First-principles data

| formula | symmetry | system | functional | remark | result | lab value |
|---|---|---|---|---|---|---|
| ordered InP₀.₇₅As₀.₂₅ | R3m | under biaxial strain of +2% in the (0001) plane, other dimensions fixed | GFN1-xTB (tight binding) | - | ΔE vs. the undeformed cell 9.317 meV/atom; average in-plane normal stress (+ tensile, − compressive) 2.661 GPa | - |
| B₂NP | P3m1 | - | MACE-MPA-0 (machine-learned potential) | - | c44 87.16 GPa | - |
| 2H-SnS2 | P-3m1 | +5.4% shear strain between [1-100] and [0001] | PBE+D3(BJ) | - | lowest zone-center optical phonon frequency (negative if imaginary) 197.8 1/cm | - |
| InAlO3 | P63/mmc | +1% biaxial strain in the (10-10) plane | DFT (r2SCAN) | - | ΔE vs. the undeformed cell 2.171 meV/atom; average in-plane normal stress (+ tensile, − compressive) 3.173 GPa | - |
| FeCo7 | P4/mmm | - | DFT-PBE | - | cell volume per atom 11 A^3/atom | - |
| ordered Al₀.₅Ga₁.₅O₃ | R3 | under biaxial strain of +3% in the (0001) plane, other dimensions fixed | DFT (LDA) | - | hole effective mass mh* harmonically averaged over directions 1.590 m_e; ΔE vs. the undeformed cell 28.99 meV/atom; average in-plane normal stress (+ tensile, − compressive) 15.68 GPa | - |
| Li₂ZnTiH₈ | P1̄ | - | mBJ | - | calculated bandgap 1.9 eV | - |
| AgBr | Cmcm | - | DFT-PBE | - | me* 0.18 m_e | AgBr (Fm-3m): electron mass = 0.289 m_e |
| NbWS4 | - | sheet, +2.4% biaxial strain in its plane | DFT-PBEsol | without LO-TO splitting | highest optical phonon frequency at Γ 389 1/cm | - |
| rock-salt NbN | - | - | DFT-PBEsol | - | average DOS within approximately ±0.2 eV of the Fermi level 0.495 states/eV per atom; mean Fermi speed 8.355 10⁵ m/s | - |
| FeSi-type MnSi | - | - | revTPSS | - | magnetization M 0.5 μB/atom | saturation moment per atom = 0.2 μB (cubic B20, single crystal, SQUID magnetometry) |
| Ba₂SrTi₃O₉ | Cmmm | - | DFT-PBE | - | distance from barium to the furthest atom in its first coordination sphere 2.872 Å | - |
| WGa4 | Immm | - | DFT-PBE | - | mass per unit volume 8.666 g/cc; average nearest-neighbor distance ⟨dNN⟩ 2.484 Å; lattice constant a 4.005 Å; unit-cell edge length b 5.941 Å; unit cell dimension c 7.453 Å; mean distance between the tungsten site and the 12 closest atoms 2.861 Å | - |
| Ba₂ScTaO₆ | P4/mmm | - | DFT (LDA) | - | lowest zone-center optical phonon frequency (negative if imaginary) 42.14 1/cm | - |
| Al₂CaS₄ | Fd3̄m | - | PET-OMAD-S+D3(BJ) (machine-learned potential) | - | c11 82.11 GPa; c12 95.84 GPa; c13 66.90 GPa; c33 108.0 GPa; c44 -7.82 GPa | - |
| ZrTiO4 | Pc | -1.2% biaxial strain in the (010) plane | DFT (LDA) | - | distance from zirconium to the furthest atom in its first coordination sphere 2.192 Å; strain perpendicular to the (010) plane 1.333 % | - |
| Ga₂AlAs₃ | P4̄m2 | +1.5% equibiaxial strain in (110) | DFT-PBEsol | - | me* 0.05 m_e | - |
| KNaNiF₄ | I4mm | - | PBE0 | - | largest on-site spin moment 1.728 μB | - |
| CsMn₂P₂ | I4/mmm | - | DFT-PBE | doubtful: it includes the strain energy of another functional's geometry | formation energy -0.5 eV per atom | - |
| Ga₆AlN₂As₅ | Cm | - | PBEsol+D3(BJ) | - | formation energy -0.3 eV per atom | - |
| Fe2P-type Pd₂Ge | - | +1.5% equibiaxial strain in (0001) | DFT-PBEsol | - | average DOS within approximately ±0.2 eV of the Fermi level 0.223 states/eV per atom; ΔE vs. the undeformed cell 1.180 meV/atom; average in-plane normal stress (+ tensile, − compressive) 0.996 GPa | - |
| Li₇NbO₆ | R3 | +1% equibiaxial strain in (0001) | HSE06@PBE | - | calculated bandgap 5.8 eV | - |
| MnV₂RuO₆ | R3 | - | DFT-PBEsol | - | average DOS within approximately ±0.2 eV of the Fermi level 0.560 states/eV per atom; spin polarization ratio near the Fermi energy 94.40 %; largest on-site spin moment 3.296 μB | - |
| ordered MoS₁.₅Te₀.₅ | Imm2 | - | PBE+D3(BJ) | - | distance from tellurium to the furthest atom in its first coordination sphere 2.709 Å | - |
| ordered AlAs₀.₄Sb₀.₆ | I4̄m2 | - | PBE+D3(BJ) | - | c13 44.61 GPa; c33 90.15 GPa; c44 43.08 GPa | - |
| wurtzite HgTe | P63mc | at 0.5 GPa | WC | - | cell volume per atom 35 A^3/atom | HgTe (F-43m) at ambient pressure: volume = 33.50 Å³/atom (diffraction) |
| SnTiO2S | P4/mmm | - | DFT (LDA) | - | cell volume per atom 14 A^3/atom | - |
| Rb4PCl | P-6m2 | on the lattice of Cs4PCl | DFT-PBEsol | - | average nearest-neighbor distance ⟨dNN⟩ 3.433 Å; Rb-site bond distance averaged over the first neighbor shell 3.823 Å | - |
| Ge₃N₄ | I4̄3d | - | PBE0 | - | calculated lowest direct bandgap 4.218 eV | - |
| Al2PAs | R3m | - | PET-MAD-S 1.6 (machine-learned potential) | - | bulk modulus K 73 GPa | - |
| Li3Cu5 | P3m1 | - | DFT-PBE | - | average DOS within approximately ±0.2 eV of the Fermi level 0.337 states/eV per atom | - |
| Cd₃PBi | Cmme | - | PET-OMAD-S (machine-learned potential) | without LO-TO splitting | highest optical phonon frequency at Γ 313 1/cm | - |